First-principles data

With r²SCAN, we obtain for a (11-20)-oriented surface of NiAgCu2 in R3m (3.9 Å film) a work function of 4.35 eV.
With SCAN+rVV10, we obtain for a (10-10)-oriented surface of YbAuSb in P63mc (12.1 Å film) (remark: 4f levels left out) a computed band gap of 0.00 eV.
With PBEsol+DMFT, we obtain for a two-dimensional structure of NiSeS in R-3m (2 layers) a largest lasting moment of a d shell in the paramagnet of 0.144 μB, a largest instantaneous moment of a d shell of 1.101 μB and a mass enhancement of the quasiparticles of 1.246.
With PET-MAD-S 1.6 (machine-learned potential), we obtain for Mg2TaN3 in C2/m a volume of 10.4 Å³/atom.
Calculations on epsilon-Fe5Al8 with r²SCAN yield a density of states within about 0.4 eV of the Fermi level of 0.335 states/eV per atom, a spin polarisation near the Fermi level of -35.55 % and a largest spin moment on one atom of 2.122 μB.
With MS1, we obtain for a neutral aluminum-on-iron antisite (AlFe) in NbMnFeAl in F-43m (32-atom cell) a density of states within about 0.4 eV of the Fermi level of 0.726 states/eV per atom, a spin polarisation near the Fermi level of -50.28 %, a net spin moment of the cell of 5.925 μB and a largest spin moment on one atom of 0.801 μB.
With r²SCAN, we obtain for a neutral indium vacancy (VIn) in In2GaAl4P7 in Imm2 (28-atom cell) (remark: doubtful: the moment doesn't fit the electron count, so bands are partly filled on this k-mesh) a net spin moment of the cell of 1.221 μB and a largest spin moment on one atom of 0.442 μB.
With TM, we obtain for Sc3AgRh2Ge3 in Amm2 (remark: doubtful: it includes the strain energy of another functional's geometry) a formation energy of -0.88 eV/atom.
Calculations on the (101) surface of IrNiSn4 in P4/mmm (7.2 Å film) with vdW-DF-C09 (remark: doubtful: it includes the strain energy of another functional's geometry) yield a surface energy of 0.95 J/m2.
With HSE, we obtain for a (100)-oriented surface of NbAu in Cmme (3.6 Å film) (remark: doubtful: it includes the strain energy of another functional's geometry) a surface energy of 1.82 J/m2.
With GGA-PBEsol, we obtain for Cr2AuSe4 in Fd-3m a lattice constant a of 10.47 Å.
Calculations on a (111)-oriented surface of Pd2Ni6N in Fm-3m (4.2 Å film) with GGA-PBEsol (remark: doubtful) yield a density of states within about 0.2 eV of the Fermi level of 1.541 states/eV per atom.
Calculations on the (111) surface of Rb2PoBr6 in Fm-3m (12.5 Å film) with HSE yield a computed smallest direct gap of 3.595 eV.
With HSE, we obtain for GeAs2Te4 in R-3m a computed widest gap near the Fermi level of 0.549 eV and a computed gap between filled and empty levels of 0.549 eV.
With rVV10, we obtain for an iron substitutional on tantalum (FeTa) in 2H-tantalum(IV) selenide in P63/mmc (1 in 8) a substitution energy of 1.36 eV.
With r²SCAN, we obtain for the (100) surface of MgHg2Zn2Te5 in Imm2 (8.9 Å film) a computed smallest direct gap of 1.269 eV.
With GGA-PBEsol, we obtain for a (0001)-oriented surface of europium oxide fluoride in R-3m (6.4 Å film) a net magnetic moment of 2.00 μB/atom.
With HISS, we obtain for the (001) surface of Mg2Si in Pnma (4.0 Å film) (remark: doubtful: it includes the strain energy of another functional's geometry) a surface energy of 0.68 J/m2.
Calculations on CrB-type manganese monoboride with PBEsol+DMFT yield a largest lasting moment of a d shell in the paramagnet of 1.267 μB and a largest instantaneous moment of a d shell of 2.249 μB.
With GGA-PBEsol, we obtain for a (001)-oriented surface of stannic oxide in Fd-3m (8.9 Å film) an ionization energy of 6.39 eV. Measurements on SnO2 (rutile, P42/mnm) find an ionisation energy of 8.5 eV.
With LAK, we obtain for a (010)-oriented surface of Mg3WO6 in P21/c (10.6 Å film) an ionization energy of 6.09 eV.
With HISS, we obtain for TaNb3O10 in P1 a computed widest gap near the Fermi level of 4.556 eV and a computed gap between filled and empty levels of 4.556 eV.
With HSE, we obtain for YNi3AuB in P-31m a density of states within about 0.4 eV of the Fermi level of 0.334 states/eV per atom.
Calculations on a zirconium substitutional on titanium (ZrTi) in Li2Ag2TiS4 in I-42m (1 in 4) with PBEsol+DMFT yield a largest lasting moment of a d shell in the paramagnet of 0.000 μB and a largest instantaneous moment of a d shell of 1.491 μB.
With LDA, we obtain for Bi substituting for Ti (next to 3 C and 1 N) in Ti8C3N2 in C2/m (1 in 16) a density of states within about 0.4 eV of the Fermi level of 0.544 states/eV per atom.
With TASK, we obtain for KClF6 in R-3 (remark: doubtful) a mean electron effective mass of 4.29 m_e.
With HSE, we obtain for Pt3B2 in R-3c a density of states within about 0.4 eV of the Fermi level of 0.105 states/eV per atom.
Calculations on Mg2CdZnO4 in I-42m with HSE (remark: doubtful: it includes the strain energy of another functional's geometry) yield a formation energy of -1.97 eV/atom.
With r2SCAN+SOC, we obtain for Rh substituting for W in D019 WIr3 in P63/mmc (1 in 6) a density of states within about 0.4 eV of the Fermi level of 0.696 states/eV per atom.
Calculations on a (110)-oriented surface of Ti3Ni2 in P4/mmm (6.3 Å film) with PET-MAD-S 1.6 (machine-learned potential) yield a surface energy of 1.94 J/m2.
With PET-OMat-S (machine-learned potential), we obtain for a (110)-oriented surface of V4Fe5Al in P4/mmm (8.0 Å film) a surface energy of 2.38 J/m2.
With r²SCAN, we obtain for InAl5PAs5 in P3m1 a lattice constant a of 4.027 Å and a lattice constant c of 19.95 Å.